crystal; symmetry; case; functional; remark; result; experiment
barium nitride hydride; R-3m, #166; -; GGA-PBE; -; volume 24.2 Å³/atom; volume = 23.97 Å³/atom (293 K, diffraction)
CoCuGa2; Fm-3m; on the lattice of CoCuAl2; GGA-PBEsol; -; calculated band gap 0.00 eV; -
SrGaGeH; P3m1, #156; -; GGA-PBEsol; without LO-TO splitting; highest zone-center phonon 1135 cm-1; -
chalcopyrite lithium gallium telluride; -; at a pressure of 1 GPa; GGA-PBEsol; -; electron effective mass 0.47 m_e; -